Simulation summary

Task: estimate the r2SCAN result for substitutional As on the Sn site in 4H-SnS2 (P63mc) (1 in every 8 substituted) (remark: doubtful).
Answer: net spin magnetic moment per cell 0.125 Bohr magnetons and maximum site-projected spin moment 0.016 Bohr magnetons

Q: What does HSE06 give for Fe2IrRh3Pt3 (Cm) (remark: not the ground state)?
A: The computed electronic band gap is 0.00 eV.

Task: estimate the PET-OMat-S (machine-learned potential) result for Mg2Ni10AsP3 (C2).
Answer: formation energy per atom -0.43 eV per atom

Task: estimate the MS-B86bl result for CrIrGa2 (Fm-3m) (remark: doubtful: it includes the strain energy of another functional's geometry).
Answer: formation energy per atom -0.32 eV per atom

Q: What does LDA give for Ba2LaRuO6 (P-1) (remark: not the ground state; doubtful: the moment doesn't fit the electron count, so bands are partly filled on this k-mesh)?
A: The maximum site-projected spin moment is 1.849 Bohr magnetons.
Experiment gives it an ordered moment of 1.96 μB (powder, for Ru, neutron diffraction).

Q: What does PBEsol give for substitutional Li on the Pd site (site 2 of 2) in D022 VPd3 (I4/mmm) (1 in every 24 substituted) (remark: doubtful)?
A: The net spin magnetic moment per cell is 2.675 Bohr magnetons.

Q: What does PBEsol give for Bi4P3Se (Pm)?
A: The V/N is 25.4 Å^3/atom.

Task: estimate the PBEsol result for a neutral Hf vacancy in HfZr2MoC4 (R3m) (32-atom host supercell, chemical potentials taken from the elemental phases).
Answer: defect formation energy 8.10 eV

Q: What does PBEsol give for substitutional Mn on the Cu site in Cu2ZnGaTe4 (I-42m) (1 in every 8 substituted)?
A: The energy of substitution is 0.17 eV.

Task: estimate the PBEsol result for a neutral Ir-on-Sc antisite (14-fold site) in Sc3Ir2Cu (P4/mmm) (24-atom cell, from the pure elements).
Answer: defect formation energy 1.65 eV

Q: What does PET-MAD-S 1.6 (machine-learned potential) give for In4AlN5(010) (Cm) (5.1 Å thick)?
A: The surface energy per unit area is 1.64 J m⁻².

Task: estimate the PBEsol result for HfMo2N3 (P6322).
Answer: D(E) averaged from about 0.4 eV below to about 0.4 eV above E_F 0.399 states/eV per atom

Task: estimate the r2SCAN result for substitutional Zn on the Bi site in eulytite (Bi4Si3O12) (1 in every 8 substituted).
Answer: net spin magnetic moment per cell 1 Bohr magnetons and maximum site-projected spin moment 0.056 Bohr magnetons

Q: What does rigid-ion Morse (force field) give for Zn2GeO4 (R-3)?
A: The V/N is 13.2 Å^3/atom.
Experimentally, Zn2GeO4 (R-3) has a volume of 13.41 Å³/atom (diffraction).

Q: What does OFR2 give for ZrTaRu(100) (I4mm) (11.1 Å thick) (remark: doubtful: it includes the strain energy of another functional's geometry)?
A: The surface energy per unit area is 2.73 J m⁻².

Task: estimate the r2SCAN+rVV10 result for Mo2VSnS8 (P3m1).
Answer: D(E) averaged from about 0.4 eV below to about 0.4 eV above E_F 0.137 states/eV per atom, electron spin polarization in an energy window around E_F -7.74 % and maximum site-projected spin moment 1.072 Bohr magnetons